## Y3Sc3FeSb2 (space group Amm2)
PET-OMat-S (machine-learned potential) results
isotropic shear modulus μ (Hill approximation): 33.49 GPa
Hill Young's modulus EH: 85.14 GPa
polycrystalline Poisson's ratio ν (Hill average): 0.271
longitudinal sound speed in the polycrystalline material: 4.499 km/s
S-wave velocity of the polycrystalline material: 2.521 km/s
elastic Debye temperature θD: 287.4 K

## In₃Ga₃N₄As₂ (space group #156)
PET-OMAD-S (machine-learned potential) results
isotropic shear modulus μ (Hill approximation): 42.05 GPa
Hill Young's modulus EH: 111.2 GPa
elastic stiffness coefficient c11: 155.2 GPa
elastic stiffness coefficient c12: 82.82 GPa
elastic stiffness coefficient c13: 67.50 GPa
elastic stiffness coefficient c33: 191.5 GPa

## NaLiTa2O6 (space group Fm-3m), at 2.5 GPa
DFT (PBEsol) results
isotropic shear modulus μ (Hill approximation): 114.7 GPa
Hill Young's modulus EH: 293.2 GPa
elastic stiffness coefficient c11: 502.5 GPa
elastic stiffness coefficient c12: 78.13 GPa
elastic stiffness coefficient c44: 74.07 GPa

## CdZn₂Te₃ (space group #156)
DFT (PBEsol) results
isotropic shear modulus μ (Hill approximation): 19.56 GPa
Hill Young's modulus EH: 51.59 GPa
elastic stiffness coefficient c11: 76.31 GPa
elastic stiffness coefficient c12: 33.06 GPa
elastic stiffness coefficient c13: 30.30 GPa

## Na6SbBi (space group P-6m2)
PET-MAD-S 1.6 (machine-learned potential) results
isotropic shear modulus μ (Hill approximation): 10.48 GPa
Hill Young's modulus EH: 26.72 GPa
elastic stiffness coefficient c11: 42.58 GPa
elastic stiffness coefficient c12: 15.75 GPa
elastic stiffness coefficient c13: 5.43 GPa
elastic stiffness coefficient c33: 41.17 GPa

## W3Mo3PtAg (space group Pmmm)
EAM (force field) results
isotropic shear modulus μ (Hill approximation): 42.84 GPa
Hill Young's modulus EH: 118.1 GPa
polycrystalline Poisson's ratio ν (Hill average): 0.379
longitudinal sound speed in the polycrystalline material: 3.982 km/s
S-wave velocity of the polycrystalline material: 1.759 km/s
elastic Debye temperature θD: 229.3 K

## AlVSe₄ (space group #82)
PET-OMat-S (machine-learned potential) results
isotropic shear modulus μ (Hill approximation): 9.97 GPa
Hill Young's modulus EH: 24.20 GPa
elastic stiffness coefficient c11: 24.45 GPa
elastic stiffness coefficient c12: 2.71 GPa
elastic stiffness coefficient c13: 11.21 GPa
elastic stiffness coefficient c33: 33.91 GPa

## Ce₂ZrSe₆ (space group #164)
SevenNet-0 (machine-learned potential) results
remark: doubtful: it relaxed to a cell whose proportions differ from the given one's by over 8%
isotropic shear modulus μ (Hill approximation): 15.39 GPa
Hill Young's modulus EH: 42.37 GPa
elastic stiffness coefficient c11: 85.39 GPa
elastic stiffness coefficient c12: 51.28 GPa
elastic stiffness coefficient c13: 49.63 GPa
elastic stiffness coefficient c33: 57.91 GPa

## PbGe₃ (space group #115)
SevenNet-l3i5 (machine-learned potential) results
isotropic shear modulus μ (Hill approximation): 13.73 GPa
Hill Young's modulus EH: 37.74 GPa
elastic stiffness coefficient c11: 66.18 GPa
elastic stiffness coefficient c12: 38.90 GPa
elastic stiffness coefficient c13: 41.82 GPa
elastic stiffness coefficient c33: 73.37 GPa

## VN (space group #225)
CHGNet 0.3.0 (machine-learned potential) results
isotropic shear modulus μ (Hill approximation): 12.24 GPa
Hill Young's modulus EH: 36.06 GPa
elastic stiffness coefficient c11: 284.4 GPa
elastic stiffness coefficient c12: 187.4 GPa
elastic stiffness coefficient c44: 2.30 GPa
polycrystalline Poisson's ratio ν (Hill average): 0.473
expt.: shear modulus = 159 GPa (isotropic average), Young's modulus = 380 GPa (cubic, 298 K); VN (Fm-3m): C11 = 533 GPa (film, line-focus acoustic microscopy), C12 = 135 GPa (film, line-focus acoustic microscopy), C44 = 133 GPa (film, line-focus acoustic microscopy), Poisson's ratio = 0.256 (film, VRH average of measured elastic constants)

## 4H-SiC (space group #186)
DFT (PBE) results
isotropic shear modulus μ (Hill approximation): 186.1 GPa
Hill Young's modulus EH: 432.3 GPa
total energy with respect to the P3m1 structure: -0.95 meV/atom
polycrystalline Poisson's ratio ν (Hill average): 0.162
Vickers hardness HV from an empirical formula: 28.10 GPa
expt.: Young's modulus = 440 GPa (mixed 4H and 6H, ceramic, 1 wt% C added, 0.22 wt% O in powder, mainly 6H), Poisson's ratio = 0.14 (4H, single crystal, 298 K), Knoop hardness = 24.47 GPa (4-layer polytype, ceramic, 300 g load, mixed 4H/6H, powder with 0.22 wt% O); SiC (α, P63mc): shear modulus = 197 GPa

## TaCo₄Ni₃Si₄ (space group #6)
PET-OMat-S (machine-learned potential) results
isotropic shear modulus μ (Hill approximation): 59.43 GPa
Hill Young's modulus EH: 161.5 GPa

## K2MgMnF6 (space group C2/m)
DFT (PBE) results
isotropic shear modulus μ (Hill approximation): 26.27 GPa
Hill Young's modulus EH: 67.41 GPa
largest atomic spin magnetic moment: 4.189 μB
polycrystalline Poisson's ratio ν (Hill average): 0.283
longitudinal sound speed in the polycrystalline material: 5.273 km/s
S-wave velocity of the polycrystalline material: 2.901 km/s

## 2H-WS2 (space group P63/mmc)
vdW-DF-cx results
isotropic shear modulus μ (Hill approximation): 48.25 GPa
Hill Young's modulus EH: 115.3 GPa
total energy with respect to the R3m structure: -0.02 meV/atom
polycrystalline Poisson's ratio ν (Hill average): 0.195
expt.: WS2 (P63/mmc): Young's modulus = 302.4 GPa (monolayer)

## CsH2SbO4 (space group P21)
MACE-MPA-0 (machine-learned potential) results
isotropic shear modulus μ (Hill approximation): 7.40 GPa
Hill Young's modulus EH: 19.37 GPa
polycrystalline Poisson's ratio ν (Hill average): 0.310
longitudinal sound speed in the polycrystalline material: 2.747 km/s
S-wave velocity of the polycrystalline material: 1.442 km/s
elastic Debye temperature θD: 180.8 K

## SnSi₅ (space group #119)
DFT-LDA results
isotropic shear modulus μ (Hill approximation): 56.22 GPa
Hill Young's modulus EH: 138.2 GPa
elastic stiffness coefficient c11: 168.6 GPa
elastic stiffness coefficient c12: 30.91 GPa
elastic stiffness coefficient c13: 56.46 GPa